* CrMoPd8 in P4/m: PBEsol+DMFT (remark: not the ground state) calculated band gap 0.00 eV
* ZnMgO2 in Cmmm: DSH calculated smallest direct gap 5.275 eV; vs measured: ZnMgO2 (alloy, P63mc): band gap 4.5 eV (film)
* Pb3S2Se in P-3m1: rMGGAC (remark: doubtful) electron effective mass m* 0.17 m₀
* Cd4SeTe3 in P4/mmm: HISS lowest optical phonon frequency at Γ (imaginary shown as negative) -52.87 cm⁻¹
* GaSc4N5 in R-3m: PET-MAD-S 1.6 (machine-learned potential) (remark: without LO-TO splitting) highest phonon wavenumber at q = 0 (without LO–TO splitting) 693 cm⁻¹
* MgPb4TeSe4 in I4/m: GFN1-xTB (tight binding) bulk modulus B 77 GPa
* Ag2Cu3Ni in P-3m1: DFT-LDA density of states within about 0.2 eV of the Fermi energy 0.447 states/eV per atom
* MgScPt in Cmcm: DFT (r2SCAN) resistivity ρ at 300 K 21.3 micro-ohm cm
* Hf3VCN3 in I4mm: DFT-LDA (remark: not the ground state; doubtful: it includes the strain energy of another functional's geometry) formation energy -1.67 eV/atom
* magnesium oxide in P6_3/m: DFT (r2SCAN) elastic tensor component C33 182.2 GPa, elastic tensor component C44 40.78 GPa, ν_VRH 0.337, longitudinal sound velocity v_l (polycrystalline) 8.026 km/s, speed of sound (shear waves, polycrystal) 3.976 km/s, Debye temperature derived from elastic moduli 549.2 K; vs measured: MgO (Fm-3m): transverse speed of sound 5.76 km/s (293 K), Debye temperature 936 K (298 K, from elastic constants); MgO (cubic, Fm-3m): Poisson's ratio 0.18; MgO (rock salt, Fm-3m): longitudinal speed of sound 9.709 km/s (293 K, Hill average of single-crystal constants, resonance)
* Cr3Sr2As2O2 in I-4m2, (001) plane strained biaxially by -3%: PBEsol+SOC net spin moment 0.39 Bohr magnetons per atom
* AlIrHfMg in F-43m: DFT (PBEsol) lowest optical phonon frequency at Γ (imaginary shown as negative) 114.3 cm⁻¹
* InGaAs2 in Pmn21: hybrid DFT (HSE06) calculated band gap 0.65 eV; vs measured: Ga0.5In0.5As (alloy, F-43m): band gap 0.75 eV
* Zn3Hg3Cd2S8 in P3m1: B1WC calculated smallest direct gap 1.227 eV
* AlAuS2 in P2/c, under uniaxial strain of +2.25% in the [001] direction: hybrid DFT (HSE06) lattice parameter along the a axis 6.954 Å, cell parameter along the b axis 3.528 Å, unit-cell edge length c 6.289 Å, calculated density 6.265 g/cm3, average nearest-neighbor distance 2.344 Å, minimum first-shell distance around S 2.334 Å
* In2YCsBr6 in R3: WC bulk modulus B 13 GPa